hybrid DFT (HSE06) gives monoclinic SnNiLa₂O₆ in P2₁/c an enthalpy of formation of -2.62 eV/atom.
DFT (r2SCAN) predicts that monoclinic Bi₂Ba₂OSe₄ in P2₁/m has a cell volume per atom of 29.5 A^3/atom.
DFT (r2SCAN) gives NbVO5 in P42/m a G of 39 GPa and a Young's modulus of elasticity of 97 GPa.
r2SCAN+U predicts that monoclinic FeMnCu₂Y₄O₁₀ in Pm has an enthalpy of formation of -2.82 eV/atom.
r2SCAN+rVV10 predicts that trigonal RuMnSb₂ in P3̄m1 has a maximum atomic magnetic moment μ_max of 3.78 μ_B, a saturation magnetization of 0.00 T, a magnitude of the spin polarisation of the Fermi-level density of states of 0.00 % and an energy of the lowest non-ferromagnetic order relative to the ferromagnetic state of -4.2 meV per magnetic atom.
DFT (r2SCAN) predicts that triclinic NbTiMg₂O₅N in P1̄ has a magnetization M of 0.00 Bohr magnetons per atom.
the RPA on the bulk modulus (on r2SCAN's orbitals) predicts that hexagonal Re₄WC₂N in P6̄m2 has a B_0 (RPA) of 402 GPa.
DFT (r2SCAN) gives SrAgAuGe in Cmcm a magnetization M of 0.00 Bohr magnetons per atom.
r2SCAN+DMFT at 600 K with a fixed double counting gives cubic RuMn₃N in Pm3̄m (double counting: fixed, bands: r2scan, kelvin: 600) a magnetic-ion contribution to the states at the poorer edge of the DMFT gap (0 if there is no gap or a wide band sets it) of 0.00 %.
DFT (r2SCAN) predicts that a (101̄2) slab of hexagonal BiY₂Se in P6₃/mmc has a workfunction of 3.50 eV.
DFT (r2SCAN) predicts that orthorhombic MoAu₂PtO₆ in Pca2₁ (no spin) has a D_calc of 9.87 g/cc and an energy of cohesion of 4.48 eV/atom.
DFT (r2SCAN) gives tetragonal Au₆Cs₅ in P4/mmm an enthalpy of formation of -0.30 eV/atom.
r2SCAN+rVV10 gives monoclinic ScAg₂SbO₅ in C2 a D_calc of 6.31 g/cc, an E_hull (compound itself excluded from the hull) of 134 meV atom⁻¹ and an energy of cohesion of 4.73 eV/atom.
PBEsol+DMFT at 600 K with a fixed double counting, paramagnetic gives V7Mn5C4 in P4/mmm (double counting: fixed, bands: pbesol, kelvin: 600) a DMFT-calculated electronic gap of the paramagnet of 0.0 eV, a m*/m_band (DMFT) of 1.43, a DMFT Sommerfeld coefficient C_el/T per formula unit of 57.5 mJ/(mol K²), a maximum persistent local magnetic moment along one axis in the paramagnetic state (DMFT) of 0.51 μ_B and a maximum DMFT instantaneous local moment √⟨m_z²⟩ of 2.00 μ_B.
DFT (r2SCAN) gives monoclinic Cu₅Sc₃ in P2₁ (no spin) a cell volume per atom of 15.6 A^3/atom.
DD-r2SCANH with spin-orbit coupling predicts that Lu2Si2O7 in C2/m has a calculated band gap of 8.21 eV. As measured, it has an optical gap of 7.15 eV (10 K, exciton peak in synchrotron VUV luminescence excitation).
r2SCAN+rVV10 gives Rh3SbTe5 in P2/m a magnetization M of 0.00 Bohr magnetons per atom.
r2SCAN+U+rVV10 gives monoclinic CuSi₂O₅ in P2/m a D_calc of 3.63 g/cc and an E_hull (compound itself excluded from the hull) of 61 meV atom⁻¹.
DFT (r2SCAN) predicts that rhombohedral TiCa₄O₅ in R3̄m has a D_calc of 3.71 g/cc, an E_hull (compound itself excluded from the hull) of 92 meV atom⁻¹ and an energy of cohesion of 5.77 eV/atom.
DFT (r2SCAN) gives Ta4CuC in P-3m1 a magnetization M of 0.00 Bohr magnetons per atom.
r2SCAN+rVV10 predicts that monoclinic WIr₂Te₆ in P2₁/m has an enthalpy of formation of -0.20 eV/atom.
hybrid DFT (HSE06) predicts that monoclinic PdCuRb₄S₄ in C2/m has a calculated min. direct gap of 2.29 eV.
DFT (r2SCAN) predicts that Li3ScNi2 in P3m1 has a calculated band gap of 0.00 eV.
r2SCAN+rVV10 predicts that tetragonal BeZnTe₂ in P4̄m2 has an enthalpy of formation of -0.48 eV/atom.
r2SCAN+rVV10 predicts that trigonal In₂ZnP₂Te in P3̄m1 has a magnetization M of 0.00 Bohr magnetons per atom.
DFT (r2SCAN) predicts that rhombohedral Pt₃RhCo₄ in R3̄m has a cell volume per atom of 13.2 A^3/atom.
DFT (PBEsol) predicts that orthorhombic NiBaN in Pnma has a G of 24 GPa and a Young's modulus of elasticity of 64 GPa.
hybrid DFT (HSE06) gives ZrSnF8 in P42/m a calculated min. direct gap of 7.72 eV.
r2SCAN+rVV10 predicts that tetragonal Be₄HgSe₅ in I4̄ has a magnetization M of 0.00 Bohr magnetons per atom.
DFT (r2SCAN) predicts that monoclinic VAg₂LiO₄ in P2₁/c has a cell volume per atom of 13.5 A^3/atom.
DFT (r2SCAN) gives Fe3Al2Si4 in Cmcm a D_calc of 5.06 g/cc, an E_hull (compound itself excluded from the hull) of 26 meV atom⁻¹, an energy of cohesion of 4.68 eV/atom and a Fermi-level density of states of 0.17 per eV per atom.
DFT (r2SCAN) predicts that orthorhombic RuAu₂O₅ in Amm2 has an enthalpy of formation of -0.46 eV/atom.